Calculated properties

Task: estimate the mBEEF result for Co₂IrNb in Amm2, #38 (+2% [010] uniaxial strain).
Answer: calculated E_gap 0.00 eV

Task: estimate the HSE06+D3(BJ) result for TaMo4Se10 in P1 (at 4.5 GPa).
Answer: density of electronic states g(E) within roughly 0.4 eV on either side of the Fermi level 0.223 states/eV per atom

Task: estimate the BEEF-vdW result for AlGa₃SbAs₃ in P3m1, #156.
Answer: B_0 55 GPa

Q: What does HSE06 give for VIn₂Cl₅Br in I4mm, #107?
A: The largest local magnetic moment (spin contribution) is 1.740 Bohr magnetons.

Q: What does HSE06 give for Al₄Ga₂As₅P in P3m1, #156 (remark: doubtful: it includes the strain energy of another functional's geometry)?
A: The formation energy from the elements is -0.58 eV per atom.

Q: What does PBEsol+D3(BJ)-ATM give for bcc Ar?
A: The average volume per atom is 41.6 Å^3/atom.

Task: estimate the r²SCAN result for ordered W₀.₅Mo₀.₅Pd₂ in P4/mmm, #123 ([001]–[110] shear strain: +4.5%).
Answer: density of electronic states g(E) within roughly 0.2 eV on either side of the Fermi level 0.716 states/eV per atom, elastic strain energy 10.73 meV per atom and shearing stress (τ) 5.072 GPa

Q: What does r²SCAN give for Cd₄Hg₂S₃Se₃ in P3m1, #156 ((0001) plane strained biaxially by +0.8%)?
A: The elastic strain energy is 0.831 meV per atom and the half-trace of the in-plane stress tensor (compression negative) is 0.711 GPa.

Q: What does r²SCAN give for SnIn₅AsP₂Te in P1, #1?
A: The formation energy from the elements is -0.29 eV per atom.

Q: What does PBEsol give for CoPtF6 in R-3?
A: The average volume per atom is 12.2 Å^3/atom.
Experiment gives it a volume of 12.46 Å³/atom (diffraction).

Q: What does PBEsol give for AlGaIr₄Fe₂ in P4/mmm, #123?
A: The longitudinal wave velocity of the polycrystalline aggregate is 5.017 km/s, the shear sound speed (polycrystalline) is 2.509 km/s and the Debye characteristic temperature from elastic data is 353.1 K.

Q: What does PBEsol give for L12 PdCu3 in Pm-3m (-2% uniaxial strain along [111])?
A: The average volume per atom is 12.1 Å^3/atom.
When unstrained PdCu3 (Pm-3m) is measured, the volume is 12.56 Å³/atom (diffraction).

Q: What does r²SCAN give for Re₂Y₂CSi₂ in C2/m, #12 (at 6 GPa)?
A: The average volume per atom is 16.5 Å^3/atom.

Q: What does optPBE-vdW give for ZnCdMg₂O₄ in P3m1, #156 ((0001) plane strained biaxially by +2.4%)?
A: The m_e* is 0.26 m₀.

Q: What does LDA give for Ca₃STe₂ in P3̄m1, #164?
A: The B_0 is 50 GPa.

Q: What does evGW0@r²SCAN give for Na₆Si₂O₇ in P2/c, #13?
A: The calculated E_gap is 6.52 eV.

Task: estimate the PET-OMat-S (machine-learned potential) result for ZrSeTe in Cm (remark: doubtful: it includes the strain energy of another functional's geometry).
Answer: formation energy from the elements -1.12 eV per atom

Q: What does PET-OMat-S (machine-learned potential) give for AlCu₂Sc₂ in Immm, #71?
A: The B_0 is 91 GPa.

Task: estimate the PBEsol result for Ti in P6/mmm.
Answer: Debye characteristic temperature from elastic data 475.8 K
As measured, Ti (phase not stated) has a Debye temperature of 420 K (calorimetric, from low-temperature heat capacity).

Q: What does vdW-DF-C09 give for NiMn₄Ta₅ in P4/mmm, #123?
A: The density of electronic states g(E) within roughly 0.2 eV on either side of the Fermi level is 0.622 states/eV per atom.

Task: estimate the BLYP+D3 result for CClN in I4mm, #107 (at 4.5 GPa).
Answer: direction-averaged hole mass m_h (harmonic mean) 1.169 m₀

Q: What does PBEsol give for Al₂NiSe₄ in C2/m, #12 (fixed NiCo₂Se₄ cell)?
A: The density of electronic states g(E) within roughly 0.2 eV on either side of the Fermi level is 0.368 states/eV per atom.

Q: What does PBEsol+D3 give for BiLiBa in P6₃/mmc, #194?
A: The direction-averaged hole mass m_h (harmonic mean) is 0.106 m₀.

Task: estimate the PBEsol result for Mn3Pd4 in C2/m (remark: not the ground state).
Answer: density of electronic states g(E) within roughly 0.2 eV on either side of the Fermi level 0.613 states/eV per atom, spin polarization ratio near the Fermi energy -39.59 %, shear modulus (VRH average) 53.68 GPa, E_Hill 143.7 GPa, largest local magnetic moment (spin contribution) 3.838 Bohr magnetons and ν_H 0.338

Task: estimate the PBEsol result for CdPb₂Te₃ in I4/mmm, #139.
Answer: formation energy from the elements -0.31 eV per atom

Q: What does MACE-MPA-0 (machine-learned potential) give for ordered ZnS₀.₇₅Se₀.₂₅ in P4̄m2, #115?
A: The average volume per atom is 21.0 Å^3/atom.

Task: estimate the r²SCAN result for SnRhTiLi in F4̄3m, #216 (fixed LiZrRhSn cell).
Answer: elastic constant C44 61.50 GPa, ν_H 0.278, longitudinal wave velocity of the polycrystalline aggregate 4.739 km/s, shear sound speed (polycrystalline) 2.626 km/s and Debye characteristic temperature from elastic data 340.2 K

Task: estimate the r²SCAN result for Sc₂MgGeO₆ in R3, #146 (fixed MgSc₂HfO₆ cell).
Answer: average nearest-neighbor distance 2.001 Å and ⟨d⟩ from the Ge site to its 6 NNs 1.962 Å

Task: estimate the PBEsol result for Pd₃Pt₃Mn₂ in P1, #1.
Answer: formation energy from the elements -0.14 eV per atom

Task: estimate the r²SCAN result for CuAu₅ in P6̄2m, #189.
Answer: density of electronic states g(E) within roughly 0.2 eV on either side of the Fermi level 0.290 states/eV per atom

Q: What does HSE06 give for FeCaSrH₆ in F4̄3m, #216?
A: The calculated lowest direct band-gap energy E_dir is 3.885 eV.

Q: What does r²SCAN give for Mo₆WTa₂ in C2/m, #12 (-1% [001] uniaxial strain)?
A: The density of electronic states g(E) within roughly 0.2 eV on either side of the Fermi level is 0.468 states/eV per atom, the elastic strain energy is 1.659 meV per atom and the σ_uniaxial (tensile > 0) is -3.172 GPa.